DFT results

We ran rVV10 on BiSeI [#62] and found that its atomic volume is 34.3 Å3/atom. When it is measured, the volume is 32.34 Å³/atom (293 K, diffraction). We ran HSE06 on LaAuSb2 [P4/nmm] and found that its unit cell dimension a is 4.420 Å and its length of lattice vector c is 10.696 Å. When it is measured, a = 4.436, c = 10.432 Å (diffraction). When SrCd2Sb2 [#164] is calculated with HSE06, the calculated VBM–CBM gap is 0.61 eV. We ran PBE0 on orthorhombic ZnSb [#61] and found that its single-crystal elastic constant C33 is 98.6 GPa, its single-crystal elastic constant C44 is 23.3 GPa and its single-crystal elastic constant C66 is 37.6 GPa. When BiPS4 [#73] is calculated with HSE06+D3, the calculated direct gap Eg^dir is 2.28 eV. When Be4B [#129] is calculated with r²SCAN, the atomisation energy per atom is 4.29 eV per atom. We ran r2SCAN+D4 on lawrencite (FeCl2) [R-3m] (remark: in its own antiferromagnetic order) and found that its total magnetic moment per atom is 0.00 μ_B/atom. Experimentally, it has a saturation moment per atom of 1.467 μB (single crystal, in a saturating field, 4.2 K, saturation magnetisation above the metamagnetic transition). When Heusler Pd2HfAl [Fm-3m] is calculated with HSE06, the unit cell dimension a is 6.393 Å. As measured, Pd2HfAl (Fm-3m) has a = 6.376 Å (polycrystal, powder XRD). We ran vdW-DF3-opt2 on pyrite-type OsS2 and found that its atomic volume is 15.0 Å3/atom. Experiment gives it a volume of 14.79 Å³/atom (diffraction). When orthorhombic Sb2Se3 is calculated with PBEsol (remark: the highest polar mode's), the zone-center TO phonon frequency is 215 cm-1. We ran LDA on AlB2-type MnB2 [#191] (remark: in its own antiferromagnetic order) and found that its total magnetic moment per atom is 0.00 μ_B/atom. Experiment gives it a saturation moment per atom of 0.19 μB (per Mn atom, corrected for Mn3B4 impurity). When UO [Fm-3m] is calculated with PBE0, the m_spin(U) is 1.78 μB. We ran revPBE+D3 on O3-LiVO2 (remark: in its own antiferromagnetic order) and found that its total magnetic moment per atom is 0.00 μ_B/atom. When Eu2ZnGe2OS6 [P-421m] is calculated with optB88-vdW, the m_spin(Eu) is 6.70 μB. When CdTe is calculated with r²SCAN, the bulk elastic modulus is 40 GPa. When it is measured, the bulk modulus is 42.1 GPa. When K3B6O10Br [#160] is calculated with r²SCAN, the unit cell dimension a is 10.124 Å and the length of lattice vector c is 8.872 Å. When it is measured, a = 10.125, c = 8.869 Å (296 K, diffraction). When rhombohedral CrBr3 is calculated with PBEsol (remark: the highest polar mode's), the zone-center TO phonon frequency is 302 cm-1. When Ca2AlNbO6 [P21/c] is calculated with HSEsol, the unit cell dimension a is 5.313 Å, the unit cell dimension b is 5.381 Å, the length of lattice vector c is 9.217 Å and the β is 125.07 deg. Experiment gives it a = 5.374, b = 5.414 Å (X-ray powder diffraction, on the paper's own axes). When bixbyite La2O3 is calculated with r2SCAN+rVV10, the formation energy from the elements is -3.72 eV per atom. As measured, La2O3 (P-3m1) has a formation enthalpy of -1792 kJ/mol (powder, 298.15 K, assessed combustion and solution calorimetry). When Mg2Pb [#225] is calculated with HSEsol, the G_iso is 32.4 GPa, the Young's modulus (isotropic average) is 78.2 GPa, the isotropic Poisson's ratio is 0.207, the single-crystal elastic constant C11 is 82.3 GPa, the single-crystal elastic constant C12 is 25.5 GPa and the single-crystal elastic constant C13 is 25.5 GPa. In the lab, it shows a shear modulus of 28.4 GPa (Voigt average from measured stiffnesses), a Young's modulus of 68.2 GPa, a Poisson's ratio of 0.21, a C11 of 71.7 GPa and a C12 of 22.1 GPa. We ran evGW0 on tetragonal BiOI [#129] (lattice parameters and atomic positions from r2SCAN+rVV10) and found that its calculated VBM–CBM gap is 2.91 eV. In the lab, it shows a band gap of 1.74 eV (matlockite, indirect). We ran SCAN on hcp Ti and found that its unit cell dimension a is 2.928 Å and its length of lattice vector c is 4.626 Å. Experimentally, it has a = 2.95, c = 4.684 Å (α, hP2, 298 K). When YAu3 [#59] is calculated with RPBE, the formation energy from the elements is -0.72 eV per atom. We ran HSE06 on TaPt3 [#11] and found that its formation energy from the elements is -0.86 eV per atom. We ran rVV10 on Ag and found that its single-crystal elastic constant C33 is 112 GPa, its single-crystal elastic constant C44 is 40.4 GPa and its single-crystal elastic constant C66 is 40.4 GPa. Experiment gives it a C44 of 45.4 GPa (fcc, single crystal, 298 K, adiabatic). When wurtzite BeO [#186] is calculated with RPBE, the longitudinal elastic wave velocity is 11.7 km s⁻¹, the transverse sound velocity is 7.18 km s⁻¹ and the characteristic Debye temperature Θ is 1221 K. In experiments on it, the longitudinal speed of sound is 12.157 km/s (wurtzite, 298 K, Hill average of single-crystal elastic constants, ultrasonic pulse), the transverse speed of sound is 7.279 km/s (wurtzite, 298 K, Hill average from single-crystal constants, ultrasonic pulse) and the Debye temperature is 1173 K (approximate). When FeOCl [#59] is calculated with r²SCAN, the formation energy from the elements is -1.42 eV per atom. In the lab, it shows a formation enthalpy of -407.1 kJ/mol (298 K). We ran r2SCAN+D4 on C15 ScAl2 [Fd-3m] and found that its atomic volume is 17.8 Å3/atom. When monoclinic NaNiO2 is calculated with r2SCAN+D4, the total magnetic moment per atom is 0.25 μ_B/atom. When carlinite (Tl2S) is calculated with HSE06+D3, the unit cell dimension a is 12.014 Å and the length of lattice vector c is 17.924 Å. Experiment gives it a = 12.15, c = 18.19 Å (diffraction). When LiCrGe2O6 [P21/c] is calculated with r2SCAN0, the G_iso is 69.4 GPa, the Young's modulus (isotropic average) is 173 GPa, the isotropic Poisson's ratio is 0.249, the single-crystal elastic constant C11 is 218 GPa, the single-crystal elastic constant C12 is 90.1 GPa and the single-crystal elastic constant C13 is 71.2 GPa. When BaMnF4 [#36] is calculated with optB86b-vdW, the formation energy from the elements is -3.25 eV per atom.